Simulation summary

We ran LDA on ordered Cd0.5Zn0.5Se (space group R3m) (+2% (0001) biaxial strain) and found that its computed bandgap is 0.50 eV. Measurements on unstrained Cd0.5Zn0.5Se (alloy, F-43m) find a band gap of 2.1 eV (experimental value quoted from Adachi's 2009 compilation).
We ran LDA on L11 NiCu (space group R-3m) and found that its atomic volume is 10.4 Å³/atom.
When CuLaS2 (space group P21/c) (uniaxial [010] strain of -1%) is calculated with PBEsol, the directionally averaged hole effective mass (harmonic mean) is 0.454 m0, the strain energy is 0.749 meV atom⁻¹ and the applied uniaxial stress (σ > 0 for tension) is -1.158 GPa.
When ScLiS2 (space group R-3m) is calculated with PBEsol, the atomic volume is 17.3 Å³/atom.